crystal; symmetry; system; functional; remark; result; observed
L12 PdAu3; Pm-3m; -; PBEsol; doubtful; electronic density of states near the Fermi level (within about 0.2 eV) 0.318 states/eV per atom; -
CaNiSi2O6; C2/c; -; r2SCAN; doubtful: it includes the strain energy of another functional's geometry; E_f -2.81 eV atom⁻¹; -
TaSi3C3Sn; R3m, #160; -; rev-vdW-DF2; -; electronic density of states near the Fermi level (within about 0.2 eV) 0.422 states/eV per atom; -
SnTiSr2O6; Pmm2, #25; at 2.5 GPa; PBEsol; doubtful; conduction-band effective mass 0.97 m_0; -
NiCdO2; R-3m, #166; -1.2% biaxial strain in the (0001) plane; PBE+U; -; atomic volume 11.4 Å³ per atom; -
frohbergite (FeTe2); -; -; MACE-MPA-0 (machine-learned potential); -; atomic volume 20.6 Å³ per atom; volume = 21.44 Å³/atom (diffraction)
Al2AgTi; R3m, #160; -; PET-OMat-S (machine-learned potential); -; "elastic modulus C44 33.86 GPa; isotropic Poisson ratio (VRH) 0.326; longitudinal sound velocity vl (polycrystalline) 5.215 km s⁻¹; polycrystalline shear wave velocity 2.651 km s⁻¹; Debye temperature from elastic constants 345.1 K"; -
CdCaAsCl; P-6m2, #187; -; PBEsol; doubtful; "elastic modulus C44 9.57 GPa; isotropic Poisson ratio (VRH) 0.358; longitudinal sound velocity vl (polycrystalline) 3.908 km s⁻¹; polycrystalline shear wave velocity 1.836 km s⁻¹; Debye temperature from elastic constants 202.8 K"; -
CdI2-type PtSe2; -; at 1 GPa; LDA; -; atomic volume 19.1 Å³ per atom; PtSe2 (P-3m1) at ambient pressure: volume = 20.18 Å³/atom (diffraction)
fct PtCo; -; -; PBEsol; -; E_f -0.07 eV atom⁻¹; -
Ruddlesden–Popper Nb2SrLi2O7; Cmcm, #63; -1.5% uniaxial strain along [010]; PBEsol; doubtful; hole conductivity effective mass (directional harmonic mean) 2.628 m_0; -
Mo3ReS8; Pmm2; -0.8% biaxial strain in the (010) plane; rev-vdW-DF2; -; calculated bandgap 0.00 eV; -